Computed values

## HfTi4O10 (P-421m, tetragonal)
r²SCAN+U results
mean atomic volume: 10.9 Å3/atom

## Cs3Ge8Si15 (Pm-3n, cubic)
r²SCAN results
mean atomic volume: 22.1 Å3/atom

## TaVB3 (Cmcm, orthorhombic)
r²SCAN results
mean atomic volume: 9.1 Å3/atom

## GaCl2F (P63/m)
optB86b-vdW results
mean atomic volume: 26.8 Å3/atom

## ZnWN2 (P63/mmc)
r²SCAN results
mean atomic volume: 9.9 Å3/atom

## CaUZr22O24N16 (Pm, monoclinic)
r²SCANh results
mean atomic volume: 14.4 Å3/atom

## Sr15SnW8O40 (P1, triclinic)
r²SCANh results
mean atomic volume: 13.9 Å3/atom

## ZnBeSiO4 (R3c, rhombohedral)
r²SCAN results
mean atomic volume: 14.0 Å3/atom

## RbNa2 (P63/mmc)
r²SCAN results
mean atomic volume: 53.5 Å3/atom

## SmRuGe (Pnma, orthorhombic)
r²SCAN results
mean atomic volume: 19.3 Å3/atom
expt.: volume 19.11 Å³/atom (diffraction)

## RbNbW2O9 (Cmm2)
r²SCAN results
mean atomic volume: 14.4 Å3/atom

## VBO4 (Pnma, orthorhombic)
r²SCAN+rVV10 results
mean atomic volume: 12.1 Å3/atom

## RbCuZrS3 (Cmcm)
r²SCAN results
mean atomic volume: 22.7 Å3/atom

## Ca7Si2As2 (Fd-3m)
r²SCAN+rVV10 results
mean atomic volume: 31.2 Å3/atom

## Ru2Ir3Sb5Te5 (Pc, monoclinic)
r²SCAN+rVV10 results
mean atomic volume: 22.6 Å3/atom

## W3Mo (Cmcm)
r²SCAN results
mean atomic volume: 15.8 Å3/atom

## Co20B7 (I4, tetragonal)
r²SCAN results
mean atomic volume: 9.3 Å3/atom

## BaYSnP3 (Cmcm, orthorhombic)
r²SCAN results
mean atomic volume: 27.3 Å3/atom

## LiNi4CoO6 (C2/m, monoclinic)
r²SCAN+rVV10 results
mean atomic volume: 8.6 Å3/atom

## Ta4Ru5 (I4/mmm)
r²SCAN results
mean atomic volume: 15.7 Å3/atom

## Bi16Ti14RuWO56 (C2, monoclinic)
r²SCAN results
mean atomic volume: 13.0 Å3/atom

## Hf3PbB5 (P-6m2, hexagonal)
r²SCAN results
mean atomic volume: 12.6 Å3/atom

## Rb2V3O8 (P4bm, tetragonal)
r²SCAN results
mean atomic volume: 17.1 Å3/atom

## Cd2InSbO6 (R3, rhombohedral)
r²SCAN results
mean atomic volume: 13.0 Å3/atom

## orthorhombic nickel monogermanide (Pnma, orthorhombic)
r²SCAN results
mean atomic volume: 13.3 Å3/atom
expt.: volume 13.40 Å³/atom (diffraction)

## Ca5Pd24Ag3 (Cmm2, orthorhombic)
r²SCAN results
mean atomic volume: 16.4 Å3/atom

## Li2Mg3Al2Te2Se5 (P-3m1, trigonal)
r²SCAN results
mean atomic volume: 23.6 Å3/atom

## AgBi2TaTe2O10 (P-1)
HSE06 results
mean atomic volume: 16.9 Å3/atom

## Zr15Ni16Sn14Sb2 (I-42m)
r²SCAN results
mean atomic volume: 19.4 Å3/atom

## Zr7O13(TeO3) (P1)
r²SCAN results
mean atomic volume: 11.6 Å3/atom

## Ba5Ta6O18 (Pmmm, orthorhombic)
r²SCAN results
mean atomic volume: 13.9 Å3/atom

## Cs3TaO3(O2) (Cm)
r²SCAN results
mean atomic volume: 23.4 Å3/atom